{"compound": "Bi2InSbS6", "system": "sheet", "method": "r2SCAN+D3(BJ)", "calculated band gap E_g [eV]": 1.34}
{"compound": "B2 RuNb", "method": "r2SCAN", "DOS within ~0.2 eV of E_F [states/eV per atom]": 1.391, "mean Fermi velocity ⟨v_F⟩ [10⁵ m/s]": 3.542}
{"compound": "TiHf2O6", "space_group": "P-3m1", "system": "on the lattice of Hf2ZrO6", "method": "LDA (VWN)", "reciprocal of the direction-averaged inverse hole effective mass [m0]": 0.698}
{"compound": "Mn2GeMoO7", "space_group": "Cm", "system": "-1% biaxial strain in the (001) plane", "method": "PBE+U", "magnetization M [μB/atom]": 0.91}
{"compound": "Sc4AlN5", "space_group": "R-3m", "method": "PET-MAD-S 1.6 (machine-learned potential)", "remark": "without LO-TO splitting", "highest-frequency Γ mode without LO–TO splitting [cm^-1]": 719}
{"compound": "Ti2Ta2Ru5Al", "space_group": "Amm2", "method": "r2SCAN", "d_max from Ru to its first coordination shell [angstrom]": 3.116}
{"compound": "Pb5C3Ge2", "space_group": "P3m1", "system": "at 1.5 GPa", "method": "r2SCAN", "DOS within ~0.2 eV of E_F [states/eV per atom]": 0.200}
{"compound": "Zr4C3N", "space_group": "R-3m", "system": "-0.8% biaxial strain in the (10-10) plane", "method": "AM05", "DOS within ~0.2 eV of E_F [states/eV per atom]": 0.162}
{"compound": "Li7TaO6", "space_group": "R3", "system": "+0.5% biaxial strain in the (0001) plane", "method": "PBE", "reciprocal of the direction-averaged inverse hole effective mass [m0]": 1.165, "ΔE vs. the undeformed cell [meV atom⁻¹]": 0.256, "mean in-plane normal stress in the tension-positive convention [GPa]": 0.849}
{"compound": "Be2HfCo", "space_group": "Fm-3m", "method": "LDA", "V/N [Å³ per atom]": 11.0}
{"compound": "GaInTe2", "space_group": "R3m", "method": "PBE+D3", "formation energy per atom [eV atom⁻¹]": -0.45}
{"compound": "Ni3B (trinickel boride)", "space_group": "Pnma", "system": "at 6 GPa", "method": "LDA", "V/N [Å³ per atom]": 8.7, "expt.": "Ni3B (Pnma) at ambient pressure: volume = 9.48 Å³/atom (293 K, diffraction)"}
{"compound": "zinc-blende cadmium telluride", "method": "PBEsol", "isotropic Poisson ratio (VRH)": 0.348, "polycrystalline P-wave velocity [km/s]": 3.230, "polycrystalline transverse sound velocity [km/s]": 1.559, "Debye temperature (elastic) [K]": 160.4, "expt.": "Poisson's ratio = 0.41 (zincblende), longitudinal speed of sound = 3.35 km/s (zincblende), transverse speed of sound = 1.7 km/s (zincblende, 300 K), Debye temperature = 164 K (from elastic constants)"}
{"compound": "Cr2SbBr2I", "space_group": "Pmm2", "method": "r2SCAN+rVV10", "DOS within ~0.2 eV of E_F [states/eV per atom]": 0.342, "spin polarisation near the Fermi level [%]": 80.05, "largest local spin magnetic moment μ_spin [Bohr magnetons]": 3.658}
{"compound": "TaSe2", "system": "sheet", "method": "PBE", "lattice constant a [angstrom]": 3.470, "⟨d_NN⟩ [angstrom]": 2.613, "thickness between the outermost atoms [angstrom]": 3.356}
{"compound": "Bi2SbS3", "space_group": "P3m1", "method": "PBE+rVV10L", "calculated band gap E_g [eV]": 0.00}